Calculated properties

We ran a learned potential, at 300 K with vibrations, on a structure that the potential relaxed and DFT didn't on tetragonal InSn2Yb2 (P4bm, #100) and found that its volume at 300 K with vibrations by a learned potential is 27.51 Å³ per atom.
When orthorhombic B4MnZn (Pbam, #55) is calculated with a learned potential, at 300 K with vibrations, on a structure that the potential relaxed and DFT didn't, the volume at 300 K with vibrations by a learned potential is 8.78 Å³ per atom.
When hexagonal Bi5Gd3Ti (P63/mcm, #193) is calculated with a learned potential, at 300 K with vibrations, on a structure that the potential relaxed and DFT didn't, the volume at 300 K with vibrations by a learned potential is 27.18 Å³ per atom.
We ran a learned potential, at 300 K with vibrations, on a structure that the potential relaxed and DFT didn't on MgPd6PbB (F-43m) and found that its volume at 300 K with vibrations by a learned potential is 14.98 Å³ per atom.
We ran a learned potential, at 300 K with vibrations, on a structure that the potential relaxed and DFT didn't on tetragonal AsB2Ir5Mg2 (P4/mbm, #127) and found that its volume at 300 K with vibrations by a learned potential is 13.01 Å³ per atom.
When KLaS2 (Fd-3m) is calculated with a learned potential, at 300 K with vibrations, on a structure that the potential relaxed and DFT didn't, the volume at 300 K with vibrations by a learned potential is 28.44 Å³ per atom. Experimentally, KLaS2 (R-3m) has a volume of 28.79 Å³/atom (300 K, diffraction).
We ran a learned potential, at 300 K with vibrations, on a structure that the potential relaxed and DFT didn't on tetragonal InRh4Tb3 (P4/mmm, #123) and found that its volume at 300 K with vibrations by a learned potential is 18.90 Å³ per atom.
We ran a learned potential, at 300 K with vibrations, on a structure that the potential relaxed and DFT didn't on G-phase Mg6Ni16Si7 and found that its volume at 300 K with vibrations by a learned potential is 12.38 Å³ per atom.
When orthorhombic B4Co2Fe3 (Immm, #71) is calculated with a learned potential, at 300 K with vibrations, on a structure that the potential relaxed and DFT didn't, the volume at 300 K with vibrations by a learned potential is 8.71 Å³ per atom.
When cubic BaLa2O4 (Fd-3m, #227) is calculated with a learned potential, at 300 K with vibrations, on a structure that the potential relaxed and DFT didn't, the volume at 300 K with vibrations by a learned potential is 20.54 Å³ per atom.
When orthorhombic BFe2Mo (Cmcm, #63) is calculated with a learned potential, at 300 K with vibrations, on a structure that the potential relaxed and DFT didn't, the volume at 300 K with vibrations by a learned potential is 10.61 Å³ per atom.
We ran a learned potential, at 300 K with vibrations, on a structure that the potential relaxed and DFT didn't on cubic BaPd4Sb12 (Im-3, #204) and found that its volume at 300 K with vibrations by a learned potential is 25.37 Å³ per atom.
We ran a learned potential, at 300 K with vibrations, on a structure that the potential relaxed and DFT didn't on NiIn (Pm-3m) and found that its volume at 300 K with vibrations by a learned potential is 15.21 Å³ per atom.
We ran a learned potential, at 300 K with vibrations, on a structure that the potential relaxed and DFT didn't on orthorhombic IrScY2 (Pnma, #62) and found that its volume at 300 K with vibrations by a learned potential is 25.02 Å³ per atom.
When orthorhombic AgAlZn (Pnma, #62) is calculated with a learned potential, at 300 K with vibrations, on a structure that the potential relaxed and DFT didn't, the volume at 300 K with vibrations by a learned potential is 16.05 Å³ per atom.
We ran a learned potential, at 300 K with vibrations, on a structure that the potential relaxed and DFT didn't on orthorhombic MgN3Ni3Sr2 (Amm2, #38) and found that its volume at 300 K with vibrations by a learned potential is 16.18 Å³ per atom.
We ran a learned potential, at 300 K with vibrations, on a structure that the potential relaxed and DFT didn't on cubic InLi2Y (Fm-3m, #225) and found that its volume at 300 K with vibrations by a learned potential is 20.01 Å³ per atom.
We ran a learned potential, at 300 K with vibrations, on a structure that the potential relaxed and DFT didn't on cubic Hg3IrTm4 (Im-3m, #229) and found that its volume at 300 K with vibrations by a learned potential is 22.55 Å³ per atom.
When rhombohedral C5Lu3Nb2 (R-3m, #166) is calculated with a learned potential, at 300 K with vibrations, on a structure that the potential relaxed and DFT didn't, the volume at 300 K with vibrations by a learned potential is 12.98 Å³ per atom.
We ran a learned potential, at 300 K with vibrations, on a structure that the potential relaxed and DFT didn't on orthorhombic CrLi2O3 (Fddd, #70) and found that its volume at 300 K with vibrations by a learned potential is 8.42 Å³ per atom.
We ran a learned potential, at 300 K with vibrations, on a structure that the potential relaxed and DFT didn't on monoclinic ordered Ta0.5Nb0.5P4 (C2, #5) and found that its volume at 300 K with vibrations by a learned potential is 17.14 Å³ per atom.
When CePdGe (Pnma) is calculated with a learned potential, at 300 K with vibrations, on a structure that the potential relaxed and DFT didn't, the volume at 300 K with vibrations by a learned potential is 20.82 Å³ per atom.
We ran a learned potential, at 300 K with vibrations, on a structure that the potential relaxed and DFT didn't on orthorhombic B6Be2Lu (Immm, #71) and found that its volume at 300 K with vibrations by a learned potential is 8.49 Å³ per atom.
When Pr2MgAu5Cd2 (R-3m) is calculated with a learned potential, at 300 K with vibrations, on a structure that the potential relaxed and DFT didn't, the volume at 300 K with vibrations by a learned potential is 21.51 Å³ per atom.